With DFT-LDA, we obtain for Zr$_{6}$FeBi$_{2}$ (P$\bar{6}$2m, #189) an E$_{form}$ of -0.4 eV per atom. With r2SCAN+rVV10, we obtain for CuRuO$_{4}$ (Cmmm, #65) (remark: with most of the surface rearranged) a weighted surface energy of the Wulff shape of 0.974 J/m2, a relative area of the most exposed facet family in the Wulff construction of 60 %, an elongation ratio of the Wulff shape of 1.08 and an E$_{f}$ of a 5 nm nanoparticle of -0.825 eV per atom. With DFT (r2SCAN), we obtain for CaMn7O12 (Im-3) a mean atomic volume of 10 Å3/atom. When CaMn7O12 (R-3) is measured, the volume is 10.01 Å³/atom (293 K, diffraction). Calculations on Ni$_{2}$MnTe$_{3}$ (P6$_{3}$/mmc, #194) with DFT (r2SCAN) yield an E$_{form}$ of -0.3 eV per atom.